Gd4Ir7Ga6 [Im-3m] by PBE+U → largest spin moment on one atom 6.890 μB
CuAu-ordered In$_{0.5}$Ga$_{0.5}$Sb, ε$_{biax}$ = -1% in the (001) plane by PET-OMAD-S+D3(BJ) (machine-learned potential) → volume 30 Å³ per atom
SrMgS2 [R-3m] by PW91 → volume 23 Å³ per atom
Si [C2/m], +1.2% uniaxial strain along [100] by GFN1-xTB (tight binding) (remark: doubtful) → mean electron effective mass 0.39 electron masses [experiment: unstrained Si (phase not stated): electron mass = 0.19 m_e (lowest value of the anisotropic mass)]
Cs$_{2}$SnBr$_{6}$ (cesium tin(IV) bromide) [Fm$\bar{3}$m, cubic] by DFT (LDA) → volume 31 Å³ per atom
NaLaW2Se8 [I-4] by PET-OMat-S (machine-learned potential) → lowest optical phonon at the zone centre (negative if imaginary) 21.33 cm⁻¹
Zr$_{2}$NSe [R$\bar{3}$m, rhombohedral] by PW91 → density of states within about 0.2 eV of the Fermi level 0.429 states/eV per atom, mean Fermi velocity 4.834 10⁵ m/s
Sc2InAlO6 [R3] by SCAN (remark: doubtful: it includes the strain energy of another functional's geometry) → formation energy -3.2 eV per atom
NbMoSe$_{2}$Te$_{2}$, freestanding sheet by PET-OMAD-S (machine-learned potential) → formation energy -0.5 eV per atom
NiO (nickel monoxide) [R$\bar{3}$m, rhombohedral] by DFT-PBE (remark: doubtful) → formation energy -0.7 eV per atom [experiment: formation enthalpy = -239.7 kJ/mol (powder, 298 K, experimental value from Kubaschewski's thermochemical tables)]
CsCl-type CuZr, ε$_{biax}$ = +1% in the (111) plane by DFT-PBEsol → volume 17 Å³ per atom
InGaNSb [Pm, monoclinic] by DFT-PBEsol → volume 22 Å³ per atom
P$_{2}$Se$_{3}$ (diphosphorus triselenide) [R$\bar{3}$m, rhombohedral] by PBE+D3 (remark: without LO-TO splitting) → highest zone-center phonon frequency 363 cm⁻¹
RbHg2AsSe [I-4m2] by DFT-r2SCAN → density 6.228 g/cm³, mean distance to the nearest neighbour 2.781 Å, lattice constant a 4.745 Å, lattice constant c 15.17 Å, mean distance from the Hg site to its 3 nearest neighbours 2.639 Å
Li$_{3}$CuO$_{3}$ [P4$_{2}$/mnm, tetragonal], ε$_{biax}$ = -3% in the (001) plane by PET-OMat-S+D3(BJ) (machine-learned potential) → energy relative to the unstrained cell 5.336 meV/atom, mean in-plane stress, positive in tension -3.003 GPa
TiO2 [Fm-3m], on the lattice of HfO2 by r2SCAN+SOC → mean electron effective mass 1.06 electron masses [experiment: unstrained TiO2 (anatase, I41/amd): electron mass = 1 m_e (single crystal)]